Calculated properties

[r2SCAN meta-GGA] Na2GeBrCl3 in Amm2: enthalpy of formation = -1.52 eV/atom
[r2SCAN meta-GGA] Cu2NiPbO4 in P2/m, on the lattice of Cu2NiSnO4: net magnetic moment μ = 0.25 μB per atom
[r2SCAN meta-GGA] orthorhombic LaZn₃ in Pmmn, orthorhombic, lattice fixed to that of LaAl₃: average nearest-neighbor distance = 2.798 Å, average first-shell bond length around the Zn site = 2.953 Å
[HSE12s+SOC] Rh5Ir in P4/mmm: calculated E_gap = 0.00 eV
[DFT (PBEsol)] tetragonal BaS₂ in I4/mmm, tetragonal: atomic volume = 27.3 A^3/atom [experimental value: BaS2 (C2/c): volume = 29.04 Å³/atom (diffraction)]
[HSE06 hybrid DFT] full-Heusler MnCo₂Sn, +3% [110] uniaxial strain, lateral dimensions fixed: net magnetic moment μ = 1.89 μB per atom [experimental value: unstrained MnCo2Sn (Fm-3m): saturation moment per atom = 1.27 μB (saturation magnetisation)]
[DFT (PBEsol)] VTiCN in R3m, at 2.5 GPa: atomic volume = 9.0 A^3/atom
[r2SCAN+rVV10] monoclinic Zr₂CrMn₂Fe in C2/m, monoclinic (remark: doubtful): D(E) averaged from about 0.4 eV below to about 0.4 eV above EF = 0.752 states/eV per atom, spin polarization near the Fermi level = 12.64 %, maximum atom-resolved spin moment = 2.986 μB, mixing energy relative to Zr₂CrMn₃ and Zr₂CrFe₃ in the R3̄m structure = -142.5 meV/atom